With DFT (r2SCAN), we obtain for Zn2STe (R3m, #160) a calculated maximum bandgap in the neighbourhood of the Fermi energy of 0.773 eV and a calculated gap between the highest occupied and lowest unoccupied levels of 0.773 eV. Experiment gives ZnS0.5Te0.5 (alloy) a band gap of 2.36 eV. With DFT (LDA), we obtain for intermetallic Y2Ag2MgGa2 (C2/m, #12) an electronic DOS in a window of about ±0.4 eV centered on the Fermi energy of 0.585 states/eV per atom. With DFT (r2SCAN), we obtain for the (010) surface of BiIn2GaS6 (P21/m) (7.6 Å film) a surface energy of 0.3 J/m^2. Calculations on a Pb atom occupying a Na lattice site (site 3 of 3) in sodium indium chloride Na3InCl6 (R3, #146) (substituted fraction x = 1/9) with DFT (r2SCAN) yield a substitutional energy of 3.0 eV. With PET-OMAD-S (machine-learned potential), we obtain for a (10-10)-oriented intermetallic MgYRh surface (P-62m, #189) (12.5 Å slab) a surface energy of 1.2 J/m^2. Calculations on a Na atom occupying a Cu lattice site in stannite-type Cu2CdSnSe4 (substituted fraction x = 1/8) with WC yield a calculated maximum bandgap in the neighbourhood of the Fermi energy of 0.404 eV and a calculated gap between the highest occupied and lowest unoccupied levels of 0.000 eV. Experimentally, undoped Cu2CdSnSe4 (I-42m) has a band gap of 0.96 eV. Calculations on Hf substituting for Ta in TaRhCo4 (F-43m) (1 in 4) with DFT (r2SCAN) yield a lattice parameter a of 6.678 Å, a mean distance between the dopant and its 16 nearest neighbours of 2.825 Å and a per-atom volume change ΔV/V0 of 0.885 %. With DFT (LDA), we obtain for a (110)-oriented intermetallic PtNi4Cu4 surface (I4/mmm, #139) (10.7 Å slab) an electronic DOS in a window of about ±0.2 eV centered on the Fermi energy of 1.402 states/eV per atom. With rev-vdW-DF2, we obtain for the (001) surface of AgAs2 (P21/c) (7.7 Å film) an E_vac − EF of 4.8 eV. Calculations on the neutral Rh vacancy (site 3 of 3) in strontium rhodium germanide Sr2Rh5Ge4 (Fmmm, #69) (periodic cell with 33 atoms) with DFT-PBEsol yield an electronic DOS in a window of about ±0.4 eV centered on the Fermi energy of 0.399 states/eV per atom. With HSEsol, we obtain for a neutral H interstitial in La8As3PSe4 (R-3m) (32-atom cell) an electronic DOS in a window of about ±0.4 eV centered on the Fermi energy of 0.308 states/eV per atom. Calculations on a 2D slab of cobalt iodide CoI3 (C2/m, #12) (number of layers: 2) with revTPSS yield an E_vac − E_VBM of 5.5 eV. With DFT-PBEsol, we obtain for the aluminum indium antimonide Al11InSb12 (Cm, #8) a crystallographic density Dx of 5.648 g cm⁻³, an average nearest-neighbor distance of 2.845 Å, a lattice parameter a of 33.32 Å, a unit-cell edge length b of 5.696 Å, a c of 5.861 Å and a β (conventional cell) of 98.14 °. With DFT-PBEsol, we obtain for the (100) surface of Zr3Fe (Cmcm) (4.9 Å film) a total magnetic moment per atom of 0.2 μ_B/atom. With DFT (LDA), we obtain for the zirconium tantalum tungsten carbide ZrTa2WC4 (C2/m, #12) an electronic DOS in a window of about ±0.4 eV centered on the Fermi energy of 0.363 states/eV per atom. With DFT-PBEsol, we obtain for Mg2ZnS2Se (Cmc21, #36) an ε∞ (isotropic average) of 4.926 and a mean long-wavelength refractive index of 2.220.